Al1 Pt1 Sr2 (R3m) | r2SCAN+rVV10 | calculated bandgap energy: 0.00 eV
Sb0.5Bi1.5Se3 (Pnma), random mixed crystal | HSE06 | calculated bandgap energy: 1.48 eV
Gd2 Mo3 O12 (Pba2) | r2SCAN | calculated bandgap energy: 4.03 eV
Ca2Ge0.375Si0.625O4 (Pnma), random mixed crystal | HSE06 | calculated bandgap energy: 5.69 eV
Cd0.104Zn0.896S (P6_3mc), random mixed crystal | HSE06 | calculated bandgap energy: 3.29 eV
Cu1.5Ag1.5AsS4 (Pmn2_1), random mixed crystal | HSE06 | calculated bandgap energy: 1.13 eV
Ba3Bi0.75Sb0.25N (P6_3/mmc), random mixed crystal | HSE06 | calculated bandgap energy: 1.42 eV
AsP (R3m) | r2SCAN+rVV10 | calculated bandgap energy: 0.00 eV [experimental value: P0.5As0.5 (alloy, Cmce): band gap 0.26 eV (absorption edge from polarised infrared reflection)]